Computed values

Formula & Symmetry & Case & Method & Remark & Result & experimental value \\
\hline
TiRh$_4$Pt & No. 216 & - & SCAN+rVV10 & - & volume 14.7 A^3/atom & - \\
zinc-blende AlSb & - & - & DFT (PBEsol) & without LO-TO splitting & highest-frequency Γ mode without LO–TO splitting 312 cm⁻¹ & highest zone-centre phonon = 319 cm⁻¹ (infrared reststrahlen reflectivity) \\
AuAlS2 & C2/c & -0.75% biaxial strain in the (001) plane & hybrid DFT (HSE06) & - & computed lowest direct band-gap energy E$_{dir}$ 2.063 eV & - \\
HfTaIn$_4$ & No. 123 & -1% biaxial strain in the (001) plane & MACE-MPA-0 (machine-learned potential) & - & volume 22.1 A^3/atom & - \\
Rb2NaCaF6 & Fm-3m & at 12 GPa & DFT (r2SCAN) & doubtful: a missing or small moment may come from starting with too little spin, or none & DOS within ~0.2 eV of E$_F$ 1.752 states/eV per atom & - \\
ordered Al$_{0.25}$Ga$_{0.75}$O & No. 5 & - & DFT (r2SCAN) & - & computed band gap 2.82 eV & - \\
CsNa2SbO4 & I-42m & - & r²SCAN+D3(BJ) & - & lowest zone-center optical phonon frequency (negative if imaginary) 87.58 cm⁻¹; ε$_∞$ (isotropic average) 2.826; orientationally averaged refractive index in the long-wavelength limit 1.681; optical birefringence (extraordinary minus ordinary) 0.014 & - \\
La$_7$In & No. 225 & +3% uniaxial strain along [110] & HISS & - & DOS within ~0.2 eV of E$_F$ 1.155 states/eV per atom; ΔE vs. the undeformed cell 1.586 meV per atom; uniaxial stress (tension positive) 0.599 GPa & - \\
Li$_2$BaHfO$_4$ & No. 121 & - & hybrid DFT (HSE06) & without LO-TO splitting & highest-frequency Γ mode without LO–TO splitting 700 cm⁻¹ & - \\
Cd$_2$La$_2$Sb$_2$N & No. 139 & on the lattice of Mg2La2Sb2N & hybrid DFT (HSE06) & - & DOS within ~0.2 eV of E$_F$ 0.323 states/eV per atom & - \\
Ti$_5$In & No. 189 & -1% biaxial strain in the (0001) plane & DFT (r2SCAN) & - & (0001) out-of-plane strain 0.627 % & - \\
Mg$_7$S$_5$SeTe & No. 160 & - & MACE-MPA-0 (machine-learned potential) & - & shear modulus (VRH average) 40.51 GPa; E$_{VRH}$ 100.9 GPa; C$_{11}$ 117.5 GPa; C$_{12}$ 40.47 GPa; C$_{13}$ 38.13 GPa; C$_{33}$ 127.5 GPa & - \\
NbTiSi & No. 139 & - & MS0 & - & DOS within ~0.2 eV of E$_F$ 0.597 states/eV per atom & - \\
In$_2$SbSe & No. 123 & - & RPA@r²SCAN & - & formation energy per atom -0.32 eV/atom & - \\
ZnCd2Te3 & Cmc21 & - & AM05 & - & volume 32.4 A^3/atom & - \\
ordered Hf$_{0.75}$Zr$_{0.25}$ & No. 187 & - & DFT (r2SCAN) & - & ab-plane electron-phonon resistivity at 300 K 32.47 uOhm cm; phonon-induced electrical resistivity in the c direction at 300 K 39.79 uOhm cm; total EPC strength λ 0.416; electron MFP at 300 K 4.866 nm & - \\
CoPtCu & Imm2 & - & PBEsol+DMFT & - & largest persistent d-electron local moment in the paramagnet 1.525 Bohr magnetons; largest instantaneous d-shell magnetic moment 1.847 Bohr magnetons; mass enhancement factor 4.054 & - \\
ZnBiS$_2$I & No. 12 & - & DFT (r2SCAN) & doubtful: two programs disagree under PBEsol & average electron effective mass 0.37 m0 & - \\
tetragonal YNbO$_4$ & - & - & hybrid DFT (HSE06) & - & computed lowest direct band-gap energy E$_{dir}$ 5.746 eV & YNbO4 (monoclinic fergusonite, C2/c): band gap = 4.55 eV (powder, UV-vis diffuse reflectance) \\
HfV3Al2C2 & P3m1 & - & DFT (r2SCAN) & - & intrinsic resistivity at 300 K 31.3 uOhm cm & - \\
Fe$_2$Pd$_3$Zn & No. 123 & - & DFT (PBEsol) & - & computed band gap 0.00 eV & - \\
CaSnSe$_2$ & No. 123 & - & DFT (r2SCAN) & - & lowest zone-center optical phonon frequency (negative if imaginary) -29.81 cm⁻¹ & - \\
HgIn$_4$P$_4$Se & No. 160 & - & PET-OMat-S (machine-learned potential) & - & volume 27.2 A^3/atom & - \\
KBiS$_2$ & No. 164 & - & DFT (PBEsol) & without LO-TO splitting & highest-frequency Γ mode without LO–TO splitting 252 cm⁻¹ & - \\